DFT results

Substitutional Re on the Ga site (ReGa) in gallium(III) arsenide (GaAs) (1 in 16) was studied in HSE06 (remark: doubtful: it includes the strain energy of another functional's geometry), where its substitutional energy equals 3.17 eV. The (11-20) surface of BaTiF6 in R-3m (14.8 Å film) was studied in HSE06, where its VBM depth below vacuum equals 10.69 eV. Hg substituting for In in Ca5In2 in C2/c (1 in 8) was studied in r²SCAN+SOC, where its D(E) averaged from about 0.4 eV below to about 0.4 eV above E_F equals 0.597 states/eV per atom. silver indium diselenide (AgInSe2) in R-3m, #166 was studied in PBEsol, where its volume equals 21.7 Å³/atom. In the lab, AgInSe2 (I-42d) shows a volume of 27.27 Å³/atom (diffraction). Within PBEsol, In3Sc2Ca in P4/mmm, #123 is found to have a lowest ω_opt(Γ) (< 0 if imaginary) of 73.73 1/cm. Within optB86b-vdW, In2Ru in P4/mmm, #123 is found to have a D(E) averaged from about 0.4 eV below to about 0.4 eV above E_F of 0.487 states/eV per atom. Within AM05+SOC, PtNiGe in P4/nmm is found to have a D(E) averaged from about 0.4 eV below to about 0.4 eV above E_F of 0.238 states/eV per atom. Within SG4, neutral H in an interstitial position (H_i) in Y8Si3Te3Se in R-3m, #166 (30-atom cell, from the pure elements) (remark: doubtful: it includes the strain energy of another functional's geometry) is found to have an E_f of -0.53 eV. Within r2SCAN, the (001) surface of PdSbF6 in Fm-3m (12.5 Å film) is found to have a calculated band gap of 0.00 eV. Within MVS, a (100) film of La3B2N4 (about 7 Å thick, with Y for the outermost La) is found to have a vacuum work function of 3.17 eV. A sheet of Sc2Sb2STe5 was studied in LDA (remark: doubtful), where its VBM depth below vacuum equals 5.34 eV. Within PBEsol, the (10-10) surface plane of Ga3AuLa3Ge2 in P-62m, #189 (6.3 Å film) is found to have a vacuum work function of 2.66 eV. Neutral antisite S on the Se sublattice (SSe) (site 2 of 2) in Cd5S2Se3 in C2, #5 (40-atom cell, from the pure elements) was studied in r2SCAN, where its E_f equals -0.10 eV. Within PBEsol, Sn3Ge4 in Cm, #8 is found to have a D(E) averaged from about 0.4 eV below to about 0.4 eV above E_F of 0.112 states/eV per atom. Within HISS, the (10-10) surface plane of Na3Ba3PBi2 in P-62m, #189 (7.2 Å film) is found to have an electron affinity (EA) of 2.66 eV. The (10-11) surface plane of SnAu2Mg4 in R-3m, #166 (11.9 Å film) was studied in r2SCAN, where its E_surf equals 0.82 J/m².